{"formula": "B2 Cr1 Ga1 O6", "sg": "R-3", "case": "+0.75% strain applied along the [0001] axis", "xc": "AK13", "largest spin moment on one atom [μB]": 2.958}
{"formula": "Ni2 O4 Si1", "sg": "Fd-3m", "xc": "mBJ", "largest spin moment on one atom [μB]": 1.781, "observed": "Ni2 O4 Si1 (Pnma): ordered moment = 2.08 μB (for Ni, the larger of two sites' moments, at 2 K, by neutron diffraction, on a powder)"}
{"formula": "alpha-TeVO4", "case": "(100) in-plane biaxial strain of +1.5%, no out-of-plane cell relaxation", "xc": "r²SCAN", "largest spin moment on one atom [μB]": 1.042, "energy relative to the unstrained cell [meV/atom]": 3.410, "mean in-plane stress, positive in tension [GPa]": 3.243}
{"formula": "Ba2 Co1 O2 S2 Zn1", "sg": "P3m1", "case": "(0001) biaxial strain, ε = +3.6%", "xc": "LAK", "largest spin moment on one atom [μB]": 2.558}
{"formula": "1:2 ordered perovskite Ba3CoNb2O9", "xc": "HSE", "largest spin moment on one atom [μB]": 2.719, "observed": "ordered moment = 0.97 μB (for Co, 0.24 K, neutron powder diffraction)"}
{"formula": "Cu1 O4 S1", "sg": "I-4", "case": "using the AgSO4 cell parameters", "xc": "r2SCAN+SOC", "largest spin moment on one atom [μB]": 0.701, "largest orbital moment on one atom, in size [μB]": 0.094, "observed": "unstrained Cu1 O4 S1 (Pnma): ordered moment = 0.83 μB (for Cu, 4.2 K)"}
{"formula": "Br6 Cs2 Fe1 Na1", "sg": "Fm-3m", "xc": "mBEEF", "remark": "not the ground state", "largest spin moment on one atom [μB]": 3.953}
{"formula": "Cr2NbVO8", "sg": "P2/m", "case": "on the lattice of Ti2NbVO8", "xc": "HSE", "remark": "doubtful: the run may have ended in a false, metastable or unconverged electronic or spin state", "largest spin moment on one atom [μB]": 2.669}
{"formula": "Br1 Mn1 S2 Sb1", "sg": "C2/m", "case": "(001) biaxial strain, ε = -1%", "xc": "r²SCAN", "largest spin moment on one atom [μB]": 4.480, "energy relative to the unstrained cell [meV/atom]": 1.360, "mean in-plane stress, positive in tension [GPa]": -0.921}
{"formula": "C10H6Br2CuI4N2", "sg": "P-1", "xc": "r²SCAN", "largest spin moment on one atom [μB]": 0.537}
{"formula": "Ba1 Cr1 S2", "sg": "P4/nmm", "case": "udud magnetic order", "xc": "HSE", "largest spin moment on one atom [μB]": 3.482}
{"formula": "Co1 Ga2 S1 Se3", "sg": "P1", "xc": "LDA+U", "remark": "not the ground state", "largest spin moment on one atom [μB]": 2.559}
{"formula": "YMn3Al3GaO12", "sg": "R-3", "case": "spins up-up-down", "xc": "HSE", "largest spin moment on one atom [μB]": 3.814, "energy relative to the parallel start [meV per Mn atom]": -9.596}
{"formula": "Co1 Pt2 Sc3", "sg": "P4/mmm", "case": "at a pressure of 4 GPa", "xc": "r2SCAN-L", "remark": "doubtful", "largest spin moment on one atom [μB]": 1.137}
{"formula": "Co1 Mn2 O6 Ti1", "sg": "R3", "xc": "HSE", "largest spin moment on one atom [μB]": 4.311}
{"formula": "fluorite AmO2", "xc": "GGA-PBEsol", "largest spin moment on one atom [μB]": 5.236}
{"formula": "Cu1 Mo1 O4", "sg": "C2/c", "xc": "r2SCAN+rVV10", "largest spin moment on one atom [μB]": 0.655}
{"formula": "O8 Sc1 Ta2 V1", "sg": "P2", "case": "(001) in-plane biaxial strain of +3%, no out-of-plane cell relaxation", "xc": "r²SCAN", "largest spin moment on one atom [μB]": 1.853, "mean in-plane stress, positive in tension [GPa]": 12.39}
{"formula": "Al1 Cr2 O6 Y1", "sg": "R3", "case": "R3 atomic arrangement with 12% mixed pairs", "xc": "PBEsol+U", "remark": "not the ground state", "largest spin moment on one atom [μB]": 2.960}
{"formula": "Mn1 Sn1 Sr1", "sg": "P4/nmm", "case": "at a pressure of 0.5 GPa", "xc": "r²SCAN", "largest spin moment on one atom [μB]": 4.133}
{"formula": "Ba2 La1 O6 Ru1", "sg": "R-3", "case": "ε = +1.6% along [1-100], all other strain components zero", "xc": "vdW-DF2", "largest spin moment on one atom [μB]": 1.911, "observed": "unstrained Ba2 La1 O6 Ru1 (P-1): ordered moment = 1.96 μB (powder, for Ru, neutron diffraction)"}
{"formula": "Se1 V1", "sg": "Cmcm", "xc": "WC", "largest spin moment on one atom [μB]": 2.015}
{"formula": "NaCo4F13", "sg": "I-4", "xc": "r²SCAN", "largest spin moment on one atom [μB]": 3.150}
{"formula": "wolframite-type MnMoO4", "xc": "PBEsol+SOC", "remark": "not the ground state", "largest spin moment on one atom [μB]": 4.264, "largest orbital moment on one atom, in size [μB]": 0.007}
{"formula": "Cs2Rh2NiS4", "sg": "Cmcm", "xc": "HSE", "largest spin moment on one atom [μB]": 0.791}
{"formula": "Ba1 Co2 F6", "sg": "P-31m", "xc": "GGA-PBEsol", "largest spin moment on one atom [μB]": 2.621}
{"formula": "C12H11Cl3CoN6", "sg": "P-1", "case": "at a pressure of 0.5 GPa", "xc": "DFT-LDA", "largest spin moment on one atom [μB]": 2.470}
{"formula": "Mg2RuFeO6", "sg": "R3", "case": "R3 order with 23% unlike pairs", "xc": "r²SCAN", "remark": "doubtful", "largest spin moment on one atom [μB]": 4.074}
{"formula": "Mg2MnWO6", "sg": "P21/c", "case": "spins ferromagnetic", "xc": "r²SCAN", "largest spin moment on one atom [μB]": 4.427}
{"formula": "C2CuN2Se2", "sg": "C2/m", "xc": "HSE03", "largest spin moment on one atom [μB]": 0.375}
{"formula": "MoGa2SbO8", "sg": "Cmmm", "xc": "SCAN", "remark": "not the ground state", "largest spin moment on one atom [μB]": 0.873}
{"formula": "Nb1 O4 V1", "sg": "Pmc2_1", "xc": "r2SCAN-L", "largest spin moment on one atom [μB]": 1.740}